Calculations on Cs2RbTl3I6 (space group #12) (-3.6% biaxial (001) strain at constant perpendicular cell length) with PBE0 yield a theoretical E_gap of 4.52 eV.

With hybrid DFT (HSE06), we obtain for Cs4AsI (space group R-3m) a theoretical E_gap of 0.37 eV.

With hybrid DFT (HSE06), we obtain for ordered Cd0.125Mg0.875S0.75Se0.25 (space group #156) a theoretical E_gap of 3.43 eV.

With HSE06@PBE, we obtain for MgZn3S4 (space group P3m1) a theoretical E_gap of 3.52 eV. Measurements on Zn0.75Mg0.25S (alloy, P63mc) find a band gap of 3.95 eV (film, 300 K, optical transmission).

Calculations on Fe2ZnAl (space group #139) (ISPIN = 1) with hybrid DFT (HSE06) yield a theoretical E_gap of 0.00 eV.

With hybrid DFT (HSE06), we obtain for Sc5HfN6 (space group #12) (uniaxial strain ∥ [100]: -0.5%) a theoretical E_gap of 0.00 eV.

Calculations on NbGeO4 (space group Cmmm) with DFT (r2SCAN) yield a theoretical E_gap of 0.00 eV.

With hybrid DFT (HSE06), we obtain for YAlGeO5 (space group Pbam) (+1.5% biaxial strain in the (010) plane) a theoretical E_gap of 5.81 eV.

Calculations on C22H18Cl2N2Pd (space group #2) (at 2 GPa) with MN15 yield a theoretical E_gap of 5.53 eV.

Calculations on MgAl2SnO6 (space group #164) with r2SCAN+D3(BJ) yield a theoretical E_gap of 0.53 eV.

With DFT (PBEsol), we obtain for SrAsH (space group R3m) (+1.5% biaxial strain in the (0001) plane) a theoretical E_gap of 0.51 eV.

Calculations on ZrNbO4 (space group #166) (uniaxial strain ∥ [0001]: +2%) with LAK yield a theoretical E_gap of 0.00 eV.